Q: What does SevenNet-0 (machine-learned potential) give for RuGe in Pm-3m?
A: The cell volume per atom is 14.3 Å³ per atom.

Task: estimate the rSCAN result for HfSi in Cmmm.
Answer: cell volume per atom 17.5 Å³ per atom
In the lab, HfSi (Pnma) shows a volume of 16.97 Å³/atom (diffraction).

Q: What does DFT-PBEsol give for 1:2 ordered perovskite Ta2CaBa3O9?
A: The cell volume per atom is 14.6 Å³ per atom.

Q: What does GFN1-xTB (tight binding) give for ordered Hf0.25Ti0.75O2 in P2 (-2% strain applied along the [001] axis)?
A: The cell volume per atom is 9.6 Å³ per atom.

Q: What does DFT-r2SCAN give for ordered CoGe0.5Si0.5 in P2_1 (+2.4% strain applied along the [001] axis)?
A: The cell volume per atom is 11.4 Å³ per atom.

Task: estimate the PBE+D3(BJ) result for AlInS3 in Cm (-2% strain applied along the [010] axis).
Answer: cell volume per atom 20.4 Å³ per atom

Task: estimate the PET-OMAD-S (machine-learned potential) result for ordered Ge1.5Si1.5N4 in C2 (-2% strain applied along the [001] axis).
Answer: cell volume per atom 10.4 Å³ per atom

Q: What does DFT-r2SCAN give for InGaPAs in R3m?
A: The cell volume per atom is 24.3 Å³ per atom.

Task: estimate the DFT-r2SCAN result for hcp Ru (under 6 GPa pressure).
Answer: cell volume per atom 13.3 Å³ per atom
In experiments on Ru (P63/mmc) at ambient pressure, the volume is 13.57 Å³/atom (diffraction).

Task: estimate the r2SCAN+rVV10 result for ordered In0.5Ga0.5Sb in P3m1.
Answer: cell volume per atom 31.7 Å³ per atom

Q: What does DFT-PBE give for Ni6FeMn in P4/mmm ((001) in-plane biaxial strain of +0.5%)?
A: The cell volume per atom is 11.5 Å³ per atom.

Task: estimate the CHGNet 0.3.0 (machine-learned potential) result for NaCl-type BiY.
Answer: cell volume per atom 32.0 Å³ per atom

Q: What does DFT-PBE give for Sc5N4P in C2/m (-1% strain applied along the [010] axis)?
A: The cell volume per atom is 13.0 Å³ per atom.

Task: estimate the DFT-PBEsol result for InCdCuO3 in P3m1 (under 5 GPa pressure).
Answer: cell volume per atom 11.6 Å³ per atom

Q: What does PET-OMAD-S (machine-learned potential) give for Bi2Mg2Ca in P-3m1 ((0001) in-plane biaxial strain of +1%)?
A: The cell volume per atom is 29.9 Å³ per atom.
As measured, unstrained Bi2Mg2Ca (P-3m1) has a volume of 29.57 Å³/atom (173 K, diffraction).

Q: What does PET-OMat-S (machine-learned potential) give for CoReSi2 in P2_1?
A: The cell volume per atom is 12.7 Å³ per atom.